SiC2N6H12F6 (C2/m): calculated and measured properties

### Volume
| source | value | notes |
|---|---|---|
| r2SCAN+rVV10 | 8.88 Å³/atom | calculated |
| r2SCAN+D4 | 9.04 Å³/atom | calculated |
| lab | 9.50 Å³/atom | 293 K, diffraction |